body-centered cubic Sn, at a pressure of 1.5 GPa by hybrid DFT (HSE06) → calculated band gap 0.00 eV; vs experiment: Sn (Fd-3m) at ambient pressure: band gap 0 eV (at an unstated temperature)
CaAsO3 [R-3] by SevenNet-l3i5+D3(BJ) (machine-learned potential) → cell volume per atom 11.5 Å³/atom
NaRuS2 [P-3m1] by PET-OMat-S (machine-learned potential) → arithmetic mean of the Voigt and Reuss shear moduli 18.56 GPa, Hill-averaged Young's modulus 50.64 GPa, elastic stiffness coefficient c11 85.55 GPa, elastic stiffness coefficient c12 60.96 GPa, elastic stiffness coefficient c13 44.18 GPa, elastic stiffness coefficient c33 89.04 GPa
CuPtNi2Al2 [Amm2, No. 38], +0.8% strain applied along the [001] axis by DFT (r2SCAN) → a 3.595 Å, b-axis lattice constant 3.726 Å, c 11.19 Å, density 9.527 g cm⁻³, average distance from each atom to its closest neighbor 2.532 Å, min. Cu–1NN distance 2.549 Å
Mn3Ga [Pmm2, No. 25] by DFT (PBEsol) (remark: doubtful) → electronic density of states near the Fermi level (within about 0.2 eV) 1.168 states/eV per atom, Fermi velocity averaged over the Fermi surface 1.853 10⁵ m/s, spin polarization ratio near the Fermi energy 16.70 %, arithmetic mean of the Voigt and Reuss shear moduli 68.10 GPa, Hill-averaged Young's modulus 176.6 GPa, largest local spin magnetic moment μ_spin 1.868 Bohr magnetons; vs experiment: Mn3Ga (I4/mmm): ordered moment 3 μB (powder, for Mn, neutron diffraction)
Mg5Pt6Al [Immm, No. 71] by DFT (PBEsol) → electronic density of states near the Fermi level (within about 0.4 eV) 0.226 states/eV per atom, arithmetic mean of the Voigt and Reuss shear moduli 73.62 GPa, Hill-averaged Young's modulus 189.4 GPa, isotropic Poisson ratio (VRH) 0.286, longitudinal sound velocity vl (polycrystalline) 4.511 km s⁻¹, transverse elastic wave velocity in the polycrystal 2.468 km s⁻¹
γ-Ti3O5 by DFT (PBEsol) → electronic density of states near the Fermi level (within about 0.4 eV) 0.706 states/eV per atom
CoZn3 [I4/mmm] by DFT (r2SCAN) → cell volume per atom 12.4 Å³/atom
WZrTe4 [Cmm2] by hybrid DFT (HSE06) (remark: doubtful: it includes the strain energy of another functional's geometry) → formation energy per atom -0.45 eV per atom
AgGe2Te3 [C2/c, No. 15] by DFT (PBEsol) → formation energy per atom -0.08 eV per atom
ZrS2I2 [P-1, No. 2], (001) plane strained biaxially by +1.5% by HSE06+D3 → maximum distance from Zr to its first-shell neighbors 3.394 Å, (001) out-of-plane strain -0.750 %
Rh2Ga2Sn [P-3m1, No. 164] by DFT (PBEsol) → a 4.364 Å, c 5.098 Å, density 9.164 g cm⁻³, average distance from each atom to its closest neighbor 2.503 Å